Formula	Space group	Case	Method	Calculated smallest direct gap [eV]	experimental value
Cu2ZnSnO4	C2/m	-	HSEsol	2.006	-
Sn3S5Se	P31m	-0.75% biaxial strain in the (0001) plane	TASK	2.303	-
CaC2N2Se2	C2/c	ε_[010] = +2.4%, uniaxial	r²SCAN+D3(BJ)	3.413	-
SrAu2O2	I41/amd	-	HSE06	2.377	-
Ga3AlSb4	Amm2	-	r2SCAN	0.560	-
AlSiTe3	C2/m	+1.5% isotropic strain within the (001) plane	LDA (VWN)	1.129	-
Li5PS	P4/mmm	-	HSE06	2.879	-
Li2Ag2TiS4	C222	-	WC	1.660	-
TaIrSi	F-43m	(001) biaxial strain, ε_∥ = -2.25%, ε_⊥ = 0	PBEsol	1.226	-
B2NP	Pmn21	at 6 GPa	LDA	0.756	-
zinc-blende GaN	F-43m	ε_[111] = +3%, uniaxial	LDA	1.819	unstrained GaN (zincblende, F-43m): band gap = 3.28 eV (0 K)
PbAs2O6	P-31m	-	HSE06@PBE	3.806	-
BaCu2SiSe2Te2	C2	-	r²SCAN+D3(BJ)-ATM	1.356	-
AlGeSe	R-3m	-	HSE06+D3(BJ)	1.428	-
CaGa2SiN4	I-42m	-	M05-2X	6.700	-
Ca6SiGeO2	Imm2	at 2 GPa	HSE06	0.542	Ca6SiGeO2 (alloy, Pnma) at ambient pressure: band gap = 0.84 eV (diffuse reflectance)